Simulation summary

LDA run on MgNi2B2 (magnesium nickel boride) (#139) finished: volume = 9.5 A^3/atom
BLYP run on NiAg2Cu3 (P2/m) finished: volume = 14.5 A^3/atom
Stillinger-Weber (force field) run on Hg3ZnS2Te2 (#25), (001) in-plane biaxial strain of -2.4% finished: volume = 27.2 A^3/atom
GGA-PBEsol run on Ca3ZnO4 (calcium zinc oxide) (#65) finished: volume = 12.6 A^3/atom
HSEsol run on B2 RuAl (Pm-3m) finished: volume = 12.9 A^3/atom; vs observed: volume 13.39 Å³/atom (diffraction)
HSE run on Mn2FeSn (F-43m) finished: volume = 17.0 A^3/atom
PET-OMAD-S (machine-learned potential) run on MgHgS2 (magnesium mercury sulfide) (#26) finished: volume = 23.8 A^3/atom
GGA-PBEsol run on Ba3Fe2PbO9 (barium iron lead oxide) (#164) (remark: not the ground state) finished: volume = 13.1 A^3/atom
r²SCAN+D3(BJ) run on B2PAs (#122), under uniaxial strain of -3% in the [110] direction finished: volume = 12.2 A^3/atom
OFR2 run on Zr4PtGe (zirconium platinum germanide) (#97) finished: volume = 19.8 A^3/atom
HSE run on intermetallic TiMo5 (#164) finished: volume = 15.3 A^3/atom
r²SCAN run on AgAuHgSiSeTe3 (#1) finished: volume = 29.6 A^3/atom